Computed values

crystal & symmetry & case & theory & remark & result & experiment \\
\hline
InGaPAs & R3m & - & DFT-PBE & doubtful: it includes the strain energy of another functional's geometry & formation energy per atom -0.25 eV atom⁻¹ & - \\
Pb2Zn2STe3 & Pm & - & PET-OMAD-S (machine-learned potential) & - & Voigt–Reuss–Hill shear modulus 16.83 GPa; VRH Young's modulus 43.97 GPa; Poisson's ratio (Voigt–Reuss–Hill average) 0.306; longitudinal wave velocity of the polycrystalline aggregate 2.966 km s⁻¹; transverse elastic wave velocity in the polycrystal 1.567 km s⁻¹; θ_D from elastic constants 169.6 K & - \\
ordered Ta0.2Nb0.8C & C2/m & -1.5% uniaxial strain parallel to [010] & PET-OMAD-S (machine-learned potential) & - & strain-induced change in total energy 2.587 meV/atom; longitudinal stress in uniaxial tension (+) or compression (−) -4.995 GPa & - \\
RbBiO2 & R-3m & - & DFT-PBE & - & a-axis length 3.664 Å; c 19.79 Å; crystallographic density D_x 7.069 g/cc; nearest-neighbor distance averaged over all atoms 2.583 Å & - \\
IrPt3Si4 & Pm & - & DFT-PBE & - & crystallographic density D_x 12.27 g/cc; nearest-neighbor distance averaged over all atoms 2.424 Å; a-axis length 5.550 Å; unit-cell parameter b 3.606 Å; c 6.019 Å; cell angle beta (conventional cell) 90.37 degrees & - \\
Tl2TeCl6 & Fm-3m & +1% uniaxial strain parallel to [001] & PET-MAD-S 1.6 (machine-learned potential) & - & average volume per atom 29.0 Å³ per atom & unstrained Tl2TeCl6 (Fm-3m): volume = 28.68 Å³/atom (diffraction) \\
HfSiO4 & P2 & - & MACE-MPA-0 (machine-learned potential) & - & average volume per atom 16.9 Å³ per atom & HfSiO4 (I41/amd): volume = 10.73 Å³/atom (diffraction) \\
Ti2NbVSi4 & Pmmm & (001)-plane biaxial strain: -3% & DFT-PBE & - & average volume per atom 14.2 Å³ per atom & - \\
CoAg2NiAl4 & I4mm & - & SevenNet-l3i5 (machine-learned potential) & - & average volume per atom 13.9 Å³ per atom & - \\
LaAl2B & P6222 & +2% uniaxial strain parallel to [11-20] & DFT-PBE & - & c 8.221 Å; crystallographic density D_x 4.467 g/cc; nearest-neighbor distance averaged over all atoms 2.434 Å; smallest first-neighbour distance of boron 2.202 Å; maximum distance from B to its first-shell neighbors 2.225 Å; mean lateral strain ε_lat -0.570 % & - \\
Cd2ZnS2Se & P3m1 & +1.2% uniaxial strain parallel to [11-20] & DFT-PBE & - & average volume per atom 25.3 Å³ per atom & - \\
2H-Si0.5Ge0.5 & - & - & HSEsol & - & calculated band-gap energy 0.95 eV & Si0.5Ge0.5 (alloy, amorphous): optical gap = 1.45 eV (film, hydrogenated a-Si,Ge:H, about 50 at.% Ge, glow discharge, Tauc plot) \\